{"compound": "As10Se3", "space_group": "R-3m", "method": "r2SCAN+D4", "ΔH_f [eV atom⁻¹]": -0.03}
{"compound": "Zr5NbC6", "space_group": "C2/m", "method": "DFT (r2SCAN)", "ΔH_f [eV atom⁻¹]": -0.96}
{"compound": "BiPb2NaO6", "space_group": "R3", "method": "DFT (r2SCAN)", "ΔH_f [eV atom⁻¹]": -1.19}
{"compound": "Hf3Sc4O12", "space_group": "P-1", "method": "DFT (r2SCAN)", "ΔH_f [eV atom⁻¹]": -3.82}
{"compound": "1T-titanium disulfide", "space_group": "P-3m1", "method": "r2SCAN+rVV10", "ΔH_f [eV atom⁻¹]": -1.52, "observed": "formation enthalpy -1.406 eV/atom (powder, thermochemical tables of Kubaschewski et al.)"}
{"compound": "Cs2Hg3I8", "space_group": "Cm", "method": "r2SCAN+rVV10", "ΔH_f [eV atom⁻¹]": -0.80}
{"compound": "BiRhSr", "space_group": "Pnma", "method": "r2SCAN+rVV10", "ΔH_f [eV atom⁻¹]": -0.61}
{"compound": "Pd3Ge4", "space_group": "R-3m", "method": "DFT (PBEsol)", "ΔH_f [eV atom⁻¹]": -0.33}
{"compound": "MoIn6O12", "space_group": "R-3", "method": "r2SCAN+rVV10", "ΔH_f [eV atom⁻¹]": -1.94}
{"compound": "VIr3", "space_group": "Pm-3m", "method": "DFT (r2SCAN)", "ΔH_f [eV atom⁻¹]": -0.54}
{"compound": "Ti8Pb8O23", "space_group": "Pm", "method": "DFT (r2SCAN)", "ΔH_f [eV atom⁻¹]": -2.47}
{"compound": "NiZrSb", "space_group": "Pnma", "method": "DFT (r2SCAN)", "ΔH_f [eV atom⁻¹]": -0.69}
{"compound": "Ti2AlO5", "space_group": "Cmcm", "method": "r2SCAN+U", "ΔH_f [eV atom⁻¹]": -3.25}
{"compound": "BeZn3S4", "space_group": "R3m", "method": "r2SCAN+rVV10", "ΔH_f [eV atom⁻¹]": -1.01}
{"compound": "Mo3Nb", "space_group": "Fm-3m", "method": "r2SCAN+rVV10", "ΔH_f [eV atom⁻¹]": -0.09}
{"compound": "Li2Pd2Si", "space_group": "I4/mmm", "method": "r2SCAN+rVV10", "ΔH_f [eV atom⁻¹]": -0.41}